Simulation summary

crystal; symmetry; case; functional; atomic volume [Å³/atom]; lab value
YSc2InN4; I-4m2, No. 119; +2% biaxial strain in the (001) plane; GGA-PBE; 13.1; -
Co2ZrSi6; P-3m1, No. 164; -; GGA-PBEsol; 14.4; -
CoCu; R-3m; at 12 GPa; EAM (force field); 10.7; -
PtCu5; C2/m, No. 12; +0.5% uniaxial strain along [001]; WC; 12.1; -
MgZnO2; R-3m; -; LDA; 9.2; -
Be3C2Ge; P63/mmc, No. 194; -; PET-OMat-S (machine-learned potential); 9.0; -
ZnCd3O4; P-43m; -0.5% biaxial strain in the (111) plane; PET-OMat-S (machine-learned potential); 15.7; -
W6Ir5Pt; Pmm2, No. 25; at 2.5 GPa; r²SCAN; 14.9; -
hexagonal close-packed Al; -; -; GGA-PBEsol; 16.3; Al (Fm-3m): volume 16.41 Å³/atom (diffraction)
RuCo3GeSi3; R3, No. 146; +0.75% biaxial strain in the (0001) plane; GGA-PBEsol; 11.6; -
ordered ZnSe0.75S0.25; P-43m, No. 215; -; PBE+D3(BJ)+U; 21.4; -
CdBeH2F2; Cmmm; -; PBE+D3(BJ); 12.0; -
bcc Na; -; -; GGA-PBE; 37.0; volume 37.98 Å³/atom (78 K, diffraction)
Mn6IrNiN2; P4/mmm, No. 123; -; GGA-PBEsol; 10.1; -
ordered Sc0.5In0.5N; R-3m, No. 166; -; PET-OMAD-S (machine-learned potential); 11.8; -
Cs2GdAgCl6; Fm-3m, No. 225; -; GGA-PBEsol; 29.9; -